Calculated properties

CaCd$_2$As$_2$ in P$\bar{3}$m1, no. 164 | r2SCAN+rVV10 | atomic volume: 23.8 Å³ per atom [measured: volume = 23.99 Å³/atom (diffraction)]
Pb$_2$PaO$_4$I in P4/mmm, no. 123 | r2SCAN+rVV10 | magnetic moment per atom: 0.00 Bohr magnetons per atom
GeTe$_2$ in I$\bar{4}$2d, no. 122 | r2SCAN+rVV10 | shear modulus of elasticity: 10 GPa | modulus of elasticity in tension: 24 GPa
LiScTe$_2$ in P$\bar{3}$m1, no. 164 | r2SCAN+rVV10 | magnetic moment per atom: 0.00 Bohr magnetons per atom